DFT results

compound & symmetry & system & theory & remark & result & lab value \\
\hline
tetragonal SnAg3La4 & I4/mmm & bismuth substitutional on tin, 1 in 4 & PBEsol & - & density of states within about 0.4 eV of the Fermi energy 1.032 states/eV per atom & - \\
cubic AlFeMnTi (110) surface & F-43m & 4.1 Å film & GAM & doubtful & density of states within about 0.2 eV of the Fermi energy 0.720 states/eV per atom; spin polarisation in the vicinity of the Fermi level -57.46 %; maximum atom-resolved spin moment 3.050 Bohr magnetons & - \\
BaCaIr2O8 & C2 & - & vdW-DF-C09 & doubtful: it includes the strain energy of another functional's geometry & alloy formation enthalpy from the C2/c parent compounds BaIrO4 and CaIrO4 23.25 meV atom⁻¹ & - \\
monoclinic Al7Cu2Sc3 & C2/m & - & HISS & - & density of states within about 0.4 eV of the Fermi energy 0.308 states/eV per atom & - \\
monoclinic Al3Ga3P4As2 & Cm & neutral gallium antisite on the arsenic site (site 2 of 2), 36-atom cell & LDA & - & calculated maximum gap around the Fermi energy 0.662 eV; calculated HOMO-LUMO gap 0.000 eV & - \\
Ruddlesden-Popper SnBa2O4 & - & - & rev-vdW-DF2 & - & calculated maximum gap around the Fermi energy 2.651 eV; calculated HOMO-LUMO gap 2.651 eV & - \\
orthorhombic Ga2Te5 & Cmc21 & - & HISS & - & calculated E_g (direct) 1.560 eV & Ga2Te5 (I4/m): smallest direct gap 1.36 eV (film, optical absorption corrected for scattering) \\
monoclinic Pb7S4Se3 & C2/m & neutral selenium antisite on the lead site (site 4 of 4), 42-atom cell, from the pure elements & r2SCAN+rVV10 & - & E_f 2.58 eV & - \\
ZrF4 & Ccce & sheet, 1 layer & rVV10 & - & hole eff. mass (directional harmonic avg.) 2.012 m_e & - \\
trigonal Ga5InAsSb5 & P3m1 & phosphorus substitutional on antimony (site 1 of 5), 1 in 20 & PBE0-1/3 & - & calculated maximum gap around the Fermi energy 1.077 eV; calculated HOMO-LUMO gap 1.077 eV & - \\
rhombohedral YSr2SbO6 & R-3 & - & SevenNet-l3i5+D3(BJ) (machine-learned potential) & - & lowest optical phonon frequency at Γ (imaginary shown as negative) 43.80 1/cm & - \\
V2Ir9Cu & P4/mmm & neutral Ir vacancy (site 3 of 4), 48-atom cell & PBEsol & - & density of states within about 0.4 eV of the Fermi energy 0.821 states/eV per atom & - \\
tetragonal AlZn2Mg2 (100) surface & P4/mbm & 9.9 Å film & r²SCAN & - & electron work function 3.57 eV & - \\
orthorhombic ordered Zr0.5Ti0.5PtSi & Pmc21 & zinc substitutional on platinum (next to 2 Pt, 4 Si, 4 Ti and 2 Zr), 1 in 8 & HSE06 & - & density of states within about 0.4 eV of the Fermi energy 0.295 states/eV per atom & - \\
tetragonal WO3 & P4/nmm & lanthanum substitutional on tungsten, 1 in 8 & optB86b-vdW & - & total magnetization of the cell 2.993 Bohr magnetons; maximum atom-resolved spin moment 0.800 Bohr magnetons & - \\
orthorhombic Mo6NbTi & Amm2 & neutral titanium antisite on the molybdenum site (site 1 of 4), 32-atom cell & r2SCAN+SOC & - & density of states within about 0.4 eV of the Fermi energy 0.703 states/eV per atom & - \\
monoclinic VNb3O8 & C2/m & - & PBEsol & - & density of states within about 0.4 eV of the Fermi energy 0.395 states/eV per atom; spin polarisation in the vicinity of the Fermi level 9.53 %; maximum atom-resolved spin moment 1.749 Bohr magnetons & - \\
monoclinic GaTi2Ge3 & Pm & - & PBEsol & - & density of states within about 0.4 eV of the Fermi energy 0.344 states/eV per atom & - \\
Pt10GeSi4 & P-1 & - & OFR2 & - & density of states within about 0.4 eV of the Fermi energy 0.246 states/eV per atom & - \\
rhombohedral Ni3Co3W2 & R32 & - & HSE06 & - & density of states within about 0.2 eV of the Fermi energy 0.339 states/eV per atom & - \\
tetragonal Cr5Ta3N4 & P4mm & molybdenum substitutional on chromium (site 5 of 5), 20% Mo & r2SCAN+SOC & doubtful & density of states within about 0.4 eV of the Fermi energy 0.379 states/eV per atom; total magnetization of the cell 4.733 Bohr magnetons; maximum atom-resolved spin moment 3.159 Bohr magnetons; maximum absolute local orbital moment 0.028 Bohr magnetons & - \\
triclinic ZnSnO2 (001) surface & P-1 & 4.4 Å film & PET-OMAD-S (machine-learned potential) & - & surface energy σ 0.30 J m-2 & - \\
monoclinic CuRbTe3 & C2/c & palladium substitutional on copper, 1 in 6 & PET-OMat-S (machine-learned potential) & - & substitution energy -0.51 eV & - \\
tetragonal HgMnRb2Cl6 & I4/mmm & bromine substitutional on chlorine, 1 in 18 & r²SCAN & not the ground state & calculated maximum gap around the Fermi energy 0.520 eV; calculated HOMO-LUMO gap 0.520 eV & - \\